First-principles data

[PBE+U] AlBi2FeO6 (space group P4/mmm), 12 GPa (remark: doubtful): net magnetic moment = 0.49 μB/atom
[DFT (PBEsol)] Cs4F12MnNi3 (space group R-3m): net magnetic moment = 0.55 μB/atom
[DFT (r2SCAN)] CrFeNiPt (space group Pmm2): net magnetic moment = 0.01 μB/atom
[DFT (r2SCAN)] CrMo2O12Sr4 (space group P1): net magnetic moment = 0.10 μB/atom
[DFT (PBEsol)] Fe4HfSc (space group F-43m), biaxial ε_∥ = +3%, (110) plane: net magnetic moment = 0.99 μB/atom
[DFT (PBEsol)] CaS4Ti2 (space group Imma): net magnetic moment = 0.27 μB/atom
[TPSS] HfO4V (space group P2_1), FM state: net magnetic moment = 0.17 μB/atom
[DFT (r2SCAN)] ordered Hf0.5Ti0.5TaO4 (space group Cmmm): net magnetic moment = 0.15 μB/atom
[vdW-DF2] O4VW (space group Cmmm), FM state: net magnetic moment = 0.37 μB/atom
[DFT (PBEsol)] Ni, biaxial ε_∥ = -1.5%, (001) plane: net magnetic moment = 0.66 μB/atom; vs observed: unstrained Ni (Fm-3m): saturation moment per atom 0.6 μB (bulk)
[DFT (PBE)] CFeRuTe, ultrathin sheet: net magnetic moment = 0.35 μB/atom
[DFT (r2SCAN)] L10 FePd, 10 GPa: net magnetic moment = 1.73 μB/atom; vs observed: FePd (alloy, Fm-3m) at ambient pressure: saturation moment per atom 1.685 μB (magnetic induction)
[DFT (PBE)] CaEuHfO6Ti (space group F-43m): net magnetic moment = 0.70 μB/atom
[LDA (VWN)] MnBiSbTe4, sheet: net magnetic moment = 0.71 μB/atom
[DFT (PBE)] Ca2ClFeO3, ultrathin sheet: net magnetic moment = 0.60 μB/atom
[DFT (PBEsol)] Cu3Mn2 (space group I4/mmm), [100] axis strained uniaxially by -1%: net magnetic moment = 1.47 μB/atom
[MS2] NiO6Sr2Te (space group I4/m) (remark: not the ground state): net magnetic moment = 0.20 μB/atom
[TPSS] VReS2Se2 (space group P3m1), on the lattice of TaReS2Se2: net magnetic moment = 0.15 μB/atom
[DFT-LDA] Hg2MnTe3 (space group Cm), shear strain of +4.5% between the [010] and [001] directions: net magnetic moment = 0.00 μB/atom
[DFT (PBE)] Zr3Fe8Al (space group R3m): net magnetic moment = 1.03 μB/atom
[DFT (PBE)] HfO8V3 (space group P2/m): net magnetic moment = 0.25 μB/atom
[DFT (r2SCAN)] Ba2O6RuTi (space group Fm-3m), relaxed from I4/m (remark: doubtful): net magnetic moment = 0.20 μB/atom
[DFT (PBE)] AuMnZr (space group C2/m), biaxial ε_∥ = -3%, (010) plane: net magnetic moment = 0.99 μB/atom
[revPBE] CoCu (space group P-3m1): net magnetic moment = 0.81 μB/atom
[DFT (PBE)] K2LiO6Os2 (space group R-3), uniaxial strain ∥ [0001]: -2.4%, transverse dimensions constant: net magnetic moment = 0.09 μB/atom
[DFT (PBE)] Cr2Mn3B2 (space group C2/c): net magnetic moment = 0.00 μB/atom
[DFT (PBEsol)] AsMnNa (space group P4/nmm), +2.4% biaxial (110) strain at constant perpendicular cell length: net magnetic moment = 0.00 μB/atom
[DFT (PBE)] Cr6Ge6Sc (space group P6/mmm): net magnetic moment = 0.00 μB/atom
[DFT (PBE)] B4Fe2MnNi (space group Pm): net magnetic moment = 0.41 μB/atom
[rev-vdW-DF2] ordered MnSe0.5Te0.5 (space group P-6m2), biaxial ε_∥ = -1.6%, (0001) plane: net magnetic moment = 0.00 μB/atom
[DFT (PBE)] MnNiO6Ti2 (space group R3): net magnetic moment = 0.30 μB/atom
[DFT (PBE)] Co2CuI2P2 (space group F-43m), fixed CuRh2P2I2 cell: net magnetic moment = 0.14 μB/atom